DFT results

At the r²SCAN level, KCuO (I4/mmm) (-1.5% isotropic strain within the (001) plane) shows a volume of 19.1 Å³ per atom. Experiment gives unstrained KCuO (I4/mmm) a volume of 19.82 Å³/atom (diffraction).

According to rev-vdW-DF2, GeSi7 (Cmm2) has a volume of 21.8 Å³ per atom.

At the PET-OMAD-S (machine-learned potential) level, Al5P2As2Sb (Imm2) shows a volume of 23.0 Å³ per atom.

At the HSE level, Mo2RhCo (Pmmm) (+2.4% uniaxial deformation along [001]) shows a volume of 13.6 Å³ per atom.

According to r²SCAN, Mo2Ru4AgAl (R-3m) has a volume of 14.5 Å³ per atom.

According to LDA+U, BaCaTi2O6 (R3) has a volume of 12.8 Å³ per atom.

At the PET-OMat-S (machine-learned potential) level, GaAl2P2As (P3m1) (pressurized to 2 GPa) shows a volume of 21.2 Å³ per atom.

At the PET-MAD-S 1.6 (machine-learned potential) level, SiGe (P3m1) shows a volume of 21.4 Å³ per atom.

According to GGA-PBEsol, LiTaIrAl (F-43m) (+3% isotropic strain within the (001) plane) has a volume of 14.7 Å³ per atom.

According to PBE0, GaAlB2P4 (Pm) (-1.6% isotropic strain within the (100) plane) has a volume of 15.4 Å³ per atom.

According to rigid-ion Morse (force field), Ti3SnO8 (C222) has a volume of 11.9 Å³ per atom.

At the PET-MAD-S 1.6 (machine-learned potential) level, AgHg2InSe4 (I-42m) (-1% isotropic strain within the (001) plane) shows a volume of 28.7 Å³ per atom.

At the r²SCAN level, LaAl (Pm-3m) shows a volume of 27.6 Å³ per atom.

According to GGA-PBEsol, LiCu3 (Pm-3m) has a volume of 11.4 Å³ per atom.

At the PET-OMAD-S (machine-learned potential) level, CdHg2Zn2Se5 (R3m) shows a volume of 26.0 Å³ per atom.

At the HSE level, ScIrPtSn (I-4m2) shows a volume of 16.8 Å³ per atom.

At the GGA-PBEsol level, MgZn2O3 (I-4m2) shows a volume of 11.8 Å³ per atom.

At the r2SCAN+SOC level, gamma-TaNO shows a volume of 13.4 Å³ per atom. As measured, TaNO (C2/m) has a volume of 13.51 Å³/atom (diffraction).

According to HSE, Sc2YGaN4 (C2/m) has a volume of 11.7 Å³ per atom.

According to HSE, Ni2In2SnSb (P-4m2) has a volume of 19.8 Å³ per atom.

At the HSE level, Ga7N3Sb2As2 (P1) shows a volume of 18.2 Å³ per atom.

At the r²SCAN level, CsRbCaH4 (I4mm) shows a volume of 22.4 Å³ per atom.

At the GGA-PBEsol level, LuOF (Pnma) shows a volume of 12.8 Å³ per atom.

At the PET-OMAD-S+D3(BJ) (machine-learned potential) level, Hg3ZnTe4 (Pm) shows a volume of 31.6 Å³ per atom.

According to r2SCAN+rVV10, AgB (R-3m) has a volume of 12.2 Å³ per atom.

According to HSEsol+SOC, Ni2AuCd (P4/mmm) (-1% uniaxial deformation along [100]) has a volume of 13.7 Å³ per atom.

At the PET-MAD-S 1.6 (machine-learned potential) level, epsilon-TaN (P-62m) (pressurized to 6 GPa) shows a volume of 11.2 Å³ per atom. Measurements on TaN (P-62m) at ambient pressure find a volume of 11.34 Å³/atom (diffraction).

According to r²SCAN, CsAgH2I4 (I422) has a volume of 34.4 Å³ per atom.

At the PET-OMAD-S (machine-learned potential) level, BaNiBr6 (R-3m) shows a volume of 27.4 Å³ per atom.

According to GGA-PBEsol, Ra2YSbO6 (Fm-3m) has a volume of 15.2 Å³ per atom.

At the PET-OMat-S (machine-learned potential) level, Hf2N2Se (P63/mmc) (-0.75% isotropic strain within the (0001) plane) shows a volume of 14.9 Å³ per atom.

At the rVV10 level, Sn2Pb2S2TeSe (Pm) (+1.2% uniaxial deformation along [100]) shows a volume of 30.1 Å³ per atom.